DFT results

CsMn2P2 [I4/mmm]
functional: LDA
near-Fermi-level density of states (DOS, window half-width ≈ 0.2 eV): 0.772 states/eV per atom
spin polarization P close to the Fermi level: -67.56 %
max. atomic spin moment m_s: 1.719 μ_B
lab value: ordered moment = 2.94 μB (for Mn, 3.5 K, neutron powder diffraction)

VMoH [Cm]
functional: AM05
near-Fermi-level density of states (DOS, window half-width ≈ 0.2 eV): 0.389 states/eV per atom
mean Fermi speed: 5.507 10⁵ m/s
shear modulus (VRH average): 93.22 GPa
polycrystalline Young's modulus (Hill): 247.5 GPa
VRH Poisson's ratio: 0.327
polycrystalline longitudinal sound velocity: 6.750 km s⁻¹

D022 TiAl3 [I4/mmm], (100) surface, 9.5 Å film
functional: r²SCAN
near-Fermi-level density of states (DOS, window half-width ≈ 0.2 eV): 0.634 states/eV per atom

NbTaSi2 [Amm2], (010) face, t_film = 8.2 Å
functional: GGA-PBE
near-Fermi-level density of states (DOS, window half-width ≈ 0.2 eV): 0.470 states/eV per atom

NbSSe [P63mc], two-dimensional (2D) nanosheet, 1-layer
functional: MS2
near-Fermi-level density of states (DOS, window half-width ≈ 0.2 eV): 0.882 states/eV per atom

HgGeSb2 [R3m], (11-20) face, t_film = 9.0 Å
functional: r²SCAN
remark: doubtful
near-Fermi-level density of states (DOS, window half-width ≈ 0.2 eV): 0.155 states/eV per atom

ε-TiH2 [I4/mmm]
functional: GGA-PBE
near-Fermi-level density of states (DOS, window half-width ≈ 0.2 eV): 0.417 states/eV per atom

hcp Mg [P63/mmc], (0001) face, t_film = 12.8 Å
functional: GGA-PBE
remark: doubtful: the k-mesh, or the interpolation on it, may be too coarse
near-Fermi-level density of states (DOS, window half-width ≈ 0.2 eV): 0.479 states/eV per atom